At the r²SCAN level, Zr_Ni (q = 0) (4-fold site) in Zr4Ni7Ge6 [#229] (34-atom cell) shows an average outward movement of the atoms coordinating the defect site of 0.165 Å and a maximum host-atom displacement Δr_max of 0.171 Å.
According to r2SCAN+rVV10, Fe_Si in Cu2CdSiS4 [#31] (1 in 4) has a net spin magnetization integrated over the cell of 4 Bohr magnetons and a highest spin moment of any atom of 3.488 Bohr magnetons.
At the r2SCAN+D3(BJ) level, a two-dimensional structure of Te2As2S [#166] (2 layers) shows an electron affinity of 3.96 eV.
According to PBEsol+U, the (100) surface of vanadium(IV) oxide(R) (6.8 Å film) has a total magnetic moment per atom of 0.33 Bohr magnetons per atom.
According to TM, V_Ge (q = 0) in Ca2Ir2GeSi [#99] (24-atom cell, from the pure elements) (remark: doubtful: it includes the strain energy of another functional's geometry) has a formation enthalpy of 3.13 eV.
According to mTASK, SrAuSbTe3 (010) [#11] (4.4 Å film) has an electron affinity of 3.60 eV.
According to PBEsol, CoCu2Al [R3m] has an elastic stiffness c12 of 113.1 GPa, an elastic stiffness c13 of 92.08 GPa, an elastic stiffness c33 of 301.0 GPa, an elastic stiffness c44 of 59.32 GPa, a highest spin moment of any atom of 1.030 Bohr magnetons and a VRH Poisson's ratio of 0.323.
At the LDA level, the (110) surface of YHOSe [P21/m] (12.5 Å film) shows an E_vac − E_VBM of 4.06 eV.
According to PBEsol, C substituting for O (2-fold site) in CuSiO3 [Pmma] (1 in 24) (remark: not the ground state) has a theoretical largest gap near EF of 0.366 eV and a theoretical occupied-unoccupied gap of 0.366 eV. When undoped CuSiO3 (dehydrated dioptase, R-3) is measured, the band gap is 3.52 eV (powder, 300 K, UV-VIS reflectance).
At the r2SCAN+rVV10 level, tin dichloride (SnCl2) [#12] shows a lattice parameter along the a axis of 12.27 Å, a b of 4.167 Å and a length of lattice vector c of 9.522 Å.
According to r²SCAN, GdP [Fm-3m] has a D(E) averaged from about 0.2 eV below to about 0.2 eV above EF of 0.062 states/eV per atom, a near-EF spin polarization of 75.27 % and a highest spin moment of any atom of 6.787 Bohr magnetons.
At the HSE06 level, Cd_Sc (next to 12 Co, 1 Sc and 3 Zr) in Sc3ZrCo8 [#160] (1 in 9) (remark: doubtful) shows an energy of substitution of -21.17 eV.
According to PBEsol, K2MnGeF6 (10-10) [#148] (7.0 Å film) has a total magnetic moment per atom of 0.50 Bohr magnetons per atom.
According to PBEsol, BaLa2SnO6 [#14] has a mh* (harmonic average over directions) of 1.490 m_0, a G_Hill of 44.27 GPa, a Young's modulus E in the Hill approximation of 116.1 GPa, a VRH Poisson's ratio of 0.311 and a longitudinal wave velocity of the polycrystalline aggregate of 4.978 km s⁻¹.
According to HISS, the (010) surface of strontium orthogermanate (Sr2GeO4) [#70] (5.2 Å film) has a theoretical bandgap energy of 5.03 eV.
At the PBEsol+DMFT level, Nb_Hf (6-fold site) in Ti2Ni-type Hf2Rh (1 in 16) shows a highest long-lived on-site d-electron moment in the paramagnetic (PM) phase of 0.221 Bohr magnetons and a highest instantaneous on-site magnetic moment of the d electrons of 1.749 Bohr magnetons.